First-principles data

AlAs, -1.2% uniaxial strain along [001] | DFT-PBE | calculated minimum direct band gap: 1.745 eV [measured: unstrained AlAs (F-43m): smallest direct gap 3.0 eV (298 K)]
trigonal Ti2NbAlC2 in P3m1, at 9 GPa | DFT-r2SCAN | N(E) within ~0.4 eV of EF: 0.295 states/eV per atom
monoclinic PtPdNi2Si4 in Pm | DFT (LDA) | E_f: -0.63 eV atom⁻¹
cubic BeSO4 in F-43m | DFT (LDA) | E_f: -2.02 eV atom⁻¹ [measured: BeSO4 (I-4): formation enthalpy -281 kcal/mol (298 K)]
monoclinic Li2MnO3 | AM05 (remark: doubtful) | conduction-band effective mass: 3.29 mₑ
vacancy-ordered double perovskite Cs2SnCl6, on the lattice of Tl2SnCl6 | r2SCAN0 | calculated minimum direct band gap: 4.786 eV [measured: unstrained Cs2SnCl6 (Fm-3m): optical gap 4.53 eV (powder, diffuse reflectance)]
CaTaNb2O6 in Amm2 | SevenNet-l3i5 (machine-learned potential) (remark: without LO-TO splitting) | top zone-centre optical mode: 644 1/cm
Mn2Sb2Te5 in P-3m1, +4.5% shear strain between [1-100] and [0001] | DFT-r2SCAN | N(E) within ~0.2 eV of EF: 0.022 states/eV per atom | electron spin polarization in an energy window around EF: 16.87 % | maximum spin magnetic moment on a single atom: 4.383 μB
trigonal Ge7Si5 in P3m1, -3% biaxial strain in the (10-10) plane | DFT-r2SCAN | elastic strain energy: 26.23 meV per atom | mean biaxial stress (tension positive): -6.443 GPa
Cd3SnS2Te2 in P4/mmm, at 0.5 GPa | PET-OMat-S (machine-learned potential) | mean atomic volume: 25.9 Å^3/atom
EuCd in R-3m, on the lattice of CaCd | DFT-PBEsol (remark: doubtful) | N(E) within ~0.2 eV of EF: 1.800 states/eV per atom | electron spin polarization in an energy window around EF: 53.24 %
rhombohedral LiAu2PbSn2 in R3m | DFT-PBEsol | mean atomic volume: 23.6 Å^3/atom
monoclinic Sn4S5Se3 in Pm | DFT-r2SCAN (remark: doubtful: it includes the strain energy of another functional's geometry) | E_f: -0.46 eV atom⁻¹
monoclinic GaAlN2 in Cm, +1% biaxial strain in the (100) plane | DFT-PBEsol | lattice constant a: 11.48 angstrom | unit-cell edge length b: 3.178 angstrom | c-axis lattice parameter: 7.532 angstrom | density: 4.686 g cm⁻³ | average nearest-neighbor distance ⟨dNN⟩: 1.912 angstrom | shortest N–X distance (X in the first shell): 1.891 angstrom
PtTe2, isolated sheet | DFT (LDA) | ionisation energy: 4.94 eV
1T-HfSe2 in P-3m1, +1% biaxial strain in the (0001) plane, other dimensions held | PET-OMat-S+D3(BJ) (machine-learned potential) (remark: without LO-TO splitting) | top zone-centre optical mode: 216 1/cm
Ta3NbS10 in Pmm2 | MACE-MPA-0 (machine-learned potential) (remark: without LO-TO splitting) | top zone-centre optical mode: 378 1/cm
rhombohedral HfZr4N5 in R-3m, +3% uniaxial strain along [0001] | optB88-vdW (remark: doubtful) | elastic strain energy: 10.22 meV per atom
rhombohedral Sn2Si3CGe4 in R3m | vdW-DF | E_f: 0.41 eV atom⁻¹
PdGeO2 in R-3m | DFT-r2SCAN | N(E) within ~0.2 eV of EF: 0.591 states/eV per atom | Fermi-surface average of vF: 2.513 10⁵ m/s
tetragonal SrCaHf2O6 in P4/mmm | DFT-PBE | E_f: -3.32 eV atom⁻¹
monoclinic CoAu2Cu in C2/m, -1% biaxial strain in the (100) plane | EAM (force field) | mean atomic volume: 14.2 Å^3/atom
CuInSn in P3m1 | SevenNet-l3i5 (machine-learned potential) | arithmetic mean of the Voigt and Reuss shear moduli: 5.21 GPa | E_VRH: 15.13 GPa | C11: 54.67 GPa | C12: 49.48 GPa | C13: 52.60 GPa | C33: 84.40 GPa
hexagonal SnGe in P6_3mc | DFT-PBEsol | ΔE (vs. I-4m2 phase): -61.99 meV per atom